- TiSb$_2$ (titanium antimonide) in I4/mcm: WC calculated energy band gap 0.0 eV
- rutile GeO$_2$ in P4$_2$/mnm, (100)-oriented surface, 6.6 Å thick film: PBE+D3(BJ) calculated energy band gap 2.4 eV; vs expt.: bulk GeO2 (rutile, P42/mnm): band gap 4.68 eV
- orthorhombic SnSe in Pnma: LDA calculated energy band gap 0.4 eV; vs expt.: band gap 0.88 eV (polycrystal, 95% dense, UV-Vis-NIR reflectance)
- GeSb$_2$Se$_2$Te$_2$ in R3m, sheet, 2L: rev-vdW-DF2 (remark: doubtful: the gap is so narrow that the bands may be crossed or inverted) calculated energy band gap 0.0 eV
- γ-SnF$_2$, (001)-oriented surface, 8.2 Å thick film: PBEsol calculated energy band gap 3.6 eV
- 4H-GaSe, sheet, 3L: PBE+D3(BJ) calculated energy band gap 1.3 eV; vs expt.: GaSe (P63mc): band gap 3.0 eV (film, 2 layers, 77 K, scanning tunnelling spectroscopy)
- CaPbTe2 in R-3m, (11-20) surface, 6.8 Å film: PBE0@PBE calculated energy band gap 1.6 eV
- eta-AuSn$_4$ in Ccce, (001)-oriented surface, 6.5 Å thick film: PBE calculated energy band gap 0.0 eV
- CaF2-type PtAl$_2$, (111)-oriented surface, 13.6 Å thick film: PW91 calculated energy band gap 0.0 eV; vs expt.: bulk PtAl2 (Fm-3m): band gap 0 eV (a metal, no gap)
- LiNbS$_3$ (lithium niobium sulfide) in R3c: HSE06@PBE calculated energy band gap 1.8 eV
- Ti$_3$Ni$_3$Cd$_2$Si (titanium nickel cadmium silicide) in Amm2: WC calculated energy band gap 0.0 eV
- CdSnO3 in Pnma, (001) surface, 11.1 Å film: LAK calculated energy band gap 1.2 eV; vs expt.: bulk CdSnO3 (Pnma): optical gap 3.0 eV (at an unstated temperature)